Computed values

| Compound | Symmetry | Case | Functional | Remark | Result | experiment |
|---|---|---|---|---|---|---|
| Si5CGe4 | I-4m2 | - | PET-OMAD-S (machine-learned potential) | without LO-TO splitting | highest Γ-point phonon frequency 543 cm-1 | - |
| Hf2PtSe4Te2 | P3m1 | - | optB88-vdW | doubtful: it includes the strain energy of another functional's geometry | ΔE_f -0.93 eV/atom | - |
| Bi3SbSSeTe4 | Cm | - | SevenNet-0+D3(BJ) (machine-learned potential) | - | volume 31.0 Å3/atom | - |
| AuGaSe2 | I-42d | on the lattice of AgGaSe2 | r2SCAN | - | lowest Γ-point phonon frequency excluding acoustic modes (imaginary reported as negative) -28.13 cm-1 | - |
| MgCN2 | R-3m | +0.5% biaxial strain in the (11-20) plane | mBEEF | - | E_strain 0.310 meV/atom; average in-plane stress (tensile positive) 1.480 GPa | - |
| Au | Fm-3m | -0.75% uniaxial strain along [111] | EAM (force field) | - | E_strain 0.369 meV/atom; uniaxial stress σ (positive in tension) -0.926 GPa | - |
| CsNdO2 | R-3m | - | PBEsol | - | highest spin magnetic moment among all atomic sites 2.885 Bohr magnetons | - |
| TiSnPtSe6 | P3m1 | - | rVV10 | without LO-TO splitting | highest Γ-point phonon frequency 250 cm-1 | - |
| KAuSe2 | P4/mbm | - | HSE06 | - | calculated lowest direct band-gap energy E_dir 2.039 eV | - |
| Ge2ClF5 | I4mm | - | GW (G0W0@r2SCAN) | - | calculated lowest direct band-gap energy E_dir 6.302 eV | - |
| K2RbNbO4 | I-4 | - | HISS+SOC | - | calculated E_g 5.74 eV | - |
| Ir4Co | I4/m | - | SCAN+rVV10 | - | net magnetic moment μ 0.44 Bohr magnetons per atom | - |
| YCuTl5 | P4/mmm | - | PBEsol | - | density of states N(E) averaged over approximately E_F ± 0.2 eV 0.517 states/eV per atom | - |
| Ga3Al2PSb4 | R3m | - | r2SCAN | - | density of states N(E) averaged over approximately E_F ± 0.2 eV 0.032 states/eV per atom | - |
| Hf5S | C2/m | - | LDA | doubtful: it includes the strain energy of another functional's geometry | ΔE_f -0.32 eV/atom | - |
| Ca2CdZnSe2S2 | C2 | - | DSH | - | calculated lowest direct band-gap energy E_dir 3.615 eV | - |
| RuIrGa2 | P4/mmm | - | HSE06 | - | density of states N(E) averaged over approximately E_F ± 0.2 eV 0.197 states/eV per atom; mean carrier speed at the Fermi energy 10.79 10⁵ m/s | - |
| SiS2 | Pna21 | +1.5% biaxial strain in the (001) plane | HSE06 | - | lowest Γ-point phonon frequency excluding acoustic modes (imaginary reported as negative) 87.48 cm-1 | - |
| Y2O2Te | P-3m1 | - | PBEsol | doubtful | total (electronic + ionic) dielectric constant 15.3 | - |
| BeZn3S4 | P-43m | - | PBEsol | - | bulk modulus 83 GPa | - |
| NiAs-type ScTe | P63/mmc | - | PET-OMAD-S (machine-learned potential) | - | volume 24.5 Å3/atom | - |
| SrSiO3 | Pm-3m | +3% uniaxial strain along [110] | rigid-ion Morse (force field) | - | volume 10.6 Å3/atom | unstrained SrSiO3 (C2/c): volume 14.92 Å³/atom (293 K, diffraction) |
| TaSiP | P4/nmm | - | WC | - | density of states N(E) averaged over approximately E_F ± 0.2 eV 0.233 states/eV per atom | - |
| LiTaN2 | I-42d | - | r2SCAN | doubtful | orientationally averaged effective hole mass (harmonic average) 1.587 m0 | - |